First-principles data

Task: estimate the MACE-MPA-0 (machine-learned potential) result for Ba₂Bi₃ in Immm.
Answer: cell volume per atom 39.7 Å3/atom
Experiment gives it a volume of 38.43 Å³/atom (293 K, diffraction).

Task: estimate the LDA result for GaAlTe2Se in Cm.
Answer: cell volume per atom 28.0 Å3/atom

Task: estimate the PET-OMat-S (machine-learned potential) result for Ba2SrO3 in Cmcm (at 3 GPa).
Answer: cell volume per atom 19.3 Å3/atom

Q: What does PBEsol give for AlB₅N₆ in P3m1 (at 2.5 GPa)?
A: The cell volume per atom is 6.6 Å3/atom.

Q: What does r2SCAN give for 2-MnP4 in P-1 (+1% biaxial strain in the (010) plane)?
A: The cell volume per atom is 14.8 Å3/atom.
When unstrained MnP4 (P-1) is measured, the volume is 14.61 Å³/atom (diffraction).

Task: estimate the HSE06 result for Ga in P1̄.
Answer: cell volume per atom 18.5 Å3/atom
As measured, Ga (Cmcm) has a volume of 18.68 Å³/atom (257 K, diffraction).

Q: What does r2SCAN give for SrPtGe₃ in I4mm?
A: The cell volume per atom is 20.6 Å3/atom.

Q: What does WC give for AgGaSn₂ in P4/mmm?
A: The cell volume per atom is 22.2 Å3/atom.

Q: What does PBEsol give for In₄Al₂AsSb₅ in P3m1 (+2% biaxial strain in the (0001) plane)?
A: The cell volume per atom is 32.5 Å3/atom.

Q: What does SCAN+rVV10 give for Pb₂S₃ in R3̄m?
A: The cell volume per atom is 24.4 Å3/atom.

Task: estimate the r2SCAN result for ScAl₃O₆ in P6̄m2.
Answer: cell volume per atom 10.1 Å3/atom

Q: What does r²SCAN+D3(BJ) give for Bi₂Sb₂SSeTe₄ in Cm (-1% uniaxial strain along [001])?
A: The cell volume per atom is 31.1 Å3/atom.

Task: estimate the r²SCAN+D3(BJ) result for AlGaTe3 in P21/m.
Answer: cell volume per atom 32.0 Å3/atom

Task: estimate the r2SCAN result for MoCu in Pmma.
Answer: cell volume per atom 13.7 Å3/atom

Task: estimate the PBEsol+D3 result for MgCdZnO₃ in P3m1 (at 5 GPa).
Answer: cell volume per atom 12.7 Å3/atom

Task: estimate the PBEsol result for Pt₅NiSi₃ in Amm2.
Answer: cell volume per atom 13.8 Å3/atom

Task: estimate the LDA result for CaPb2SnTe4 in P4/mmm (+1.2% biaxial strain in the (001) plane).
Answer: cell volume per atom 32.2 Å3/atom

Task: estimate the GFN1-xTB (tight binding) result for Ge₈SiC in Imm2 (-1.2% biaxial strain in the (001) plane).
Answer: cell volume per atom 21.3 Å3/atom

Task: estimate the LAK result for Al₂Si₂S₃O₃ in P1.
Answer: cell volume per atom 14.5 Å3/atom

Q: What does OFR2 give for AlTaO4 in F-43m?
A: The cell volume per atom is 23.8 Å3/atom.
Measurements on AlTaO4 (C2/m) find a volume of 11.73 Å³/atom (diffraction).

Task: estimate the MACE-MPA-0 (machine-learned potential) result for NbWSi₂C₄ in P3m1.
Answer: cell volume per atom 11.9 Å3/atom

Q: What does HSE03 give for SrCuSi in P6₃/mmc?
A: The cell volume per atom is 23.0 Å3/atom.

Task: estimate the r2SCAN result for Ni₃Sb in Pm3̄m.
Answer: cell volume per atom 12.6 Å3/atom
Experiment gives Ni3Sb (Pmmn) a volume of 13.02 Å³/atom (diffraction).

Task: estimate the HSE12s+SOC result for TiNbWAl in Cmm2.
Answer: cell volume per atom 16.3 Å3/atom

Task: estimate the PBEsol result for Ca3GeO in Imma.
Answer: cell volume per atom 20.4 Å3/atom
When Ca3GeO (Pm-3m) is measured, the volume is 21.14 Å³/atom (diffraction).

Q: What does optPBE-vdW give for InGaZnO₄ in R3m (-1.5% uniaxial strain along [11-20])?
A: The cell volume per atom is 12.2 Å3/atom.

Q: What does MS1 give for Ti2InGa in P4/mmm?
A: The cell volume per atom is 17.2 Å3/atom.

Q: What does optB88-vdW give for CsKAuAs in Ama2?
A: The cell volume per atom is 33.5 Å3/atom.

Task: estimate the MS2 result for NaZnAs in P63/mmc.
Answer: cell volume per atom 21.4 Å3/atom

Task: estimate the PBEsol result for LiNaNb₂S₆ in Pmm2.
Answer: cell volume per atom 24.6 Å3/atom

Task: estimate the HSE06 result for Hg₂ZnSeTe₂ in Imm2 (-1.2% uniaxial strain along [100]).
Answer: cell volume per atom 30.9 Å3/atom

Q: What does rVV10 give for anatase TiO₂?
A: The cell volume per atom is 11.7 Å3/atom.
Experimentally, it has a volume of 11.36 Å³/atom (diffraction).